| crystal | space group | system | theory | remark | result | expt. |
|---|---|---|---|---|---|---|
| B6P5N | P-62m, hexagonal | - | r2SCAN meta-GGA | doubtful | mean clamped-ion dielectric constant 11.15; long-wavelength index of refraction (isotropic average) 3.340 | - |
| Al2PSb | Pmc21, orthorhombic | -1.2% uniaxial strain along [001] | DFT (PBEsol) | doubtful | mean clamped-ion dielectric constant 10.45; long-wavelength index of refraction (isotropic average) 3.233 | - |
| Ca3SiO5 | P-43m, cubic | - | r2SCAN+D4 | - | mean clamped-ion dielectric constant 3.116; long-wavelength index of refraction (isotropic average) 1.765; refractive index difference ne − no 0.000 | Ca3SiO5 (alite): refractive index 1.718 (at 589 nm); Ca3SiO5 (hatrurite, R3m): size of the birefringence 0.006 (at 589 nm, approximate value, natural mineral) |
| Sr6Sb2AsBr3 | C2/m, monoclinic | - | r2SCAN meta-GGA | - | mean clamped-ion dielectric constant 5.388; long-wavelength index of refraction (isotropic average) 2.321 | - |
| Lu2C3N6 | R-3c, rhombohedral | - | SG4 | - | mean clamped-ion dielectric constant 3.873; long-wavelength index of refraction (isotropic average) 1.968; refractive index difference ne − no 0.603 | - |
| NaAgF2 | P21/m, monoclinic | +2% uniaxial strain along [100] | DFT (PBEsol) | doubtful | mean clamped-ion dielectric constant 3.323; long-wavelength index of refraction (isotropic average) 1.823 | - |
| RbInSbH | P3m1, trigonal | - | DFT (PBEsol) | doubtful: two programs disagree under PBEsol | mean clamped-ion dielectric constant 9.339; long-wavelength index of refraction (isotropic average) 3.056 | - |
| BeZn3Te4 | P-43m | -1.5% biaxial strain in the (001) plane | DFT (PBEsol) | - | mean clamped-ion dielectric constant 8.594; long-wavelength index of refraction (isotropic average) 2.932; refractive index difference ne − no 0.033 | - |
| half-Heusler ZrPdGe | F-43m, cubic | - | DFT (PBEsol) | doubtful | mean clamped-ion dielectric constant 19.19; Tr(κL)/3 at room temperature 18.20 W/(m K); mean phonon thermal conductivity κph at room temperature, excluding phonon-isotope scattering 19.55 W/(m K); long-wavelength index of refraction (isotropic average) 4.381 | - |
| KTaO3 | Amm2, orthorhombic | - | DFT (PBEsol) | - | mean clamped-ion dielectric constant 5.458; long-wavelength index of refraction (isotropic average) 2.336 | KTaO3 (Pm-3m): electronic permittivity 4.3 (single crystal, infrared reflectivity); KTaO3 (phase not stated): refractive index 2.24 (2 to 77 K) |
| YLuO3 | Pnma, orthorhombic | +4.5% biaxial strain in the (001) plane, other dimensions held | r2SCAN+D3(BJ)-ATM | - | mean clamped-ion dielectric constant 4.085; long-wavelength index of refraction (isotropic average) 2.021 | - |
| Rb2LuGaBr5Cl | P1, triclinic | - | r2SCAN meta-GGA | - | mean clamped-ion dielectric constant 3.278; long-wavelength index of refraction (isotropic average) 1.810 | - |